First-principles data

perovskite LaZrNO₂, N-site P (P_N), 1-in-8 replacement
functional: LDA
computed maximum gap around the Fermi energy: 1.440 eV
computed energy of the lowest unoccupied state relative to the highest occupied state: 1.440 eV
experiment: undoped LaZrNO2 (Pnma): band gap = 2.8 eV

WMoS₃Se [P3̄m1], Se-site P (P_Se), 1-in-6 replacement
functional: MACE-MPA-0+D3(BJ) (machine-learned potential)
substitution energy E_sub: 1.02 eV

Mg₃WN₃ [Cmcm]
functional: PBEsol
remark: without LO-TO splitting
highest Γ-point phonon frequency: 797 cm-1

Hf4SiC2 [P21/m], neutral Hf vacancy (3-fold site), 28-atom cell, from the pure elements
functional: PBEsol
E_form: 5.05 eV

tin arsenide [R3m], sheet, 3-layer
functional: LDA
energy of cleavage: 0.31 J/m^2

Rb₂ZrCl₂I₄ [C2/m]
functional: HSE06
ΔEf: -1.66 eV/atom

Ca₂MgPt₄Al₃ [P4̄m2], Mg-site Cd (Cd_Mg), 1-in-4 replacement
functional: r2SCAN
substitution energy E_sub: 0.76 eV

RbMgSbBr₆(112̄0) slab [P312], 7.1 Å thick layer
functional: r2SCAN
E_vac − E_VBM: 7.08 eV